{"compound": "tetragonal MnHgS₂", "space_group": "P4̄m2", "method": "DFT-PBE", "remark": "not the ground state", "crystal density [g/cm³]": 5.474, "average nearest-neighbor distance ⟨dNN⟩ [angstrom]": 2.468, "cell length a [angstrom]": 4.101, "unit-cell edge length c [angstrom]": 5.766, "average Mn-site bond length (4 nearest neighbors) [angstrom]": 2.426}
{"compound": "monoclinic CoIr₂NiSi₄", "space_group": "Pm", "system": "at 12 gigapascals", "method": "DFT-PBE", "electronic density of states near the Fermi level (within about 0.2 eV) [states/eV per atom]": 0.398}
{"compound": "monoclinic ZrPtS₄", "space_group": "P2/m", "method": "PBE+D3(BJ)", "cell length a [angstrom]": 5.608, "unit-cell parameter b [angstrom]": 3.609, "unit-cell edge length c [angstrom]": 5.829, "crystal density [g/cm³]": 5.843, "average nearest-neighbor distance ⟨dNN⟩ [angstrom]": 2.451, "interaxial angle β in the conventional cell [deg]": 92.90}
{"compound": "monoclinic InGaSe₂", "space_group": "Pm", "method": "PET-MAD-S 1.6+D3(BJ) (machine-learned potential)", "average volume per atom [A^3/atom]": 26.7}
{"compound": "rhombohedral Sb₁₀Te₃", "space_group": "R3̄m", "system": "biaxially strained by -3% in the (0001) plane", "method": "DFT-PBEsol", "ε⊥ (normal to the (0001) plane) [%]": 3.788}
{"compound": "tetragonal IrNiSi₂", "space_group": "P4mm", "method": "LDA (VWN)", "electronic density of states near the Fermi level (within about 0.2 eV) [states/eV per atom]": 0.402, "average Fermi velocity [10⁵ m/s]": 4.368}
{"compound": "tetragonal Mg₂Pb₃Se₅", "space_group": "I4/mmm", "system": "-1.6% [100] uniaxial strain", "method": "DFT-PBE", "average volume per atom [A^3/atom]": 26.7}
{"compound": "wurtzite GaAs", "space_group": "P6₃mc", "method": "DFT-PBE", "formation energy per atom [eV/atom]": -0.34, "experiment": "GaAs (F-43m): formation enthalpy = -71 kJ/mol (298 K)"}
{"compound": "CuZnAlAs2", "space_group": "Pmmm", "method": "DFT (LDA)", "average volume per atom [A^3/atom]": 18.5}
{"compound": "BN", "system": "sheet, +2.4% biaxial strain in its plane", "method": "Tersoff (force field)", "remark": "without LO-TO splitting", "highest Γ-point phonon frequency [1/cm]": 1520}
{"compound": "orthorhombic Fe₂PtNi", "space_group": "Cmmm", "method": "EAM (force field)", "modulus of rigidity (Hill average) [GPa]": 49.34, "Hill Young's modulus EH [GPa]": 135.1}
{"compound": "trigonal Hf₂ZrS₆", "space_group": "P3̄m1", "system": "applied [112̄0]–[11̄00] shear of +3%", "method": "PBE+D3(BJ)", "mh* (harmonic average over directions) [m₀]": 0.630, "total energy per atom referenced to zero strain [meV/atom]": 3.550, "shear stress τ [GPa]": 1.750}
{"compound": "LiH", "space_group": "Fm-3m", "system": "-1.5% uniaxial strain along [110]", "method": "GW (G0W0 from PBE)", "theoretical energy gap [eV]": 4.71}
{"compound": "Sc2AlN3", "space_group": "I4/mmm", "method": "DFT-PBE", "cell length a [angstrom]": 3.129, "unit-cell edge length c [angstrom]": 13.08, "crystal density [g/cm³]": 4.122, "average nearest-neighbor distance ⟨dNN⟩ [angstrom]": 2.102}
{"compound": "hexagonal ZrSiC₂", "space_group": "P6₃mc", "method": "DFT-PBE", "remark": "doubtful: it includes the strain energy of another functional's geometry", "formation energy per atom [eV/atom]": -0.03}
{"compound": "tetragonal Mg₂TeS", "space_group": "P4̄m2", "method": "hybrid DFT (HSE06)", "theoretical energy gap [eV]": 2.47}
{"compound": "rock-salt AgCl", "space_group": "Fm-3m", "system": "-0.75% uniaxial strain along [110]", "method": "DFT-PBEsol", "static relative permittivity": 12.1, "experiment": "unstrained AgCl (Fm-3m): static permittivity = 12.3 (at 2 MHz)"}
{"compound": "hexagonal diamond Si", "space_group": "P63/mmc", "system": "-1.2% uniaxial strain along [1-100]", "method": "SCC-DFTB (tight binding)", "softest optical mode frequency at q = 0 (negative if unstable) [1/cm]": 124.4}
{"compound": "cubic Ca₂MgWO₆", "space_group": "Fm3̄m", "method": "PET-MAD-S 1.6 (machine-learned potential)", "average volume per atom [A^3/atom]": 11.8, "experiment": "Ca2MgWO6 (P21/c): volume = 11.60 Å³/atom (293 K, diffraction)"}
{"compound": "tetragonal NbVC₂", "space_group": "P4/mmm", "method": "MACE-MPA-0 (machine-learned potential)", "softest optical mode frequency at q = 0 (negative if unstable) [1/cm]": 178.2}
{"compound": "antiperovskite MgCNi₃", "method": "DFT (LDA)", "electronic density of states near the Fermi level (within about 0.2 eV) [states/eV per atom]": 0.837}
{"compound": "rhombohedral AgAuReCl₆", "space_group": "R3", "method": "DFT (LDA)", "largest atomic spin magnetic moment [μB]": 1.584}
{"compound": "orthorhombic ScGaO₃", "space_group": "Pnma", "method": "DFT-PBE", "theoretical energy gap [eV]": 4.09}
{"compound": "trigonal PbGe₂SiO₈", "space_group": "P3m1", "method": "DFT-PBEsol", "remark": "doubtful", "mh* (harmonic average over directions) [m₀]": 3.394}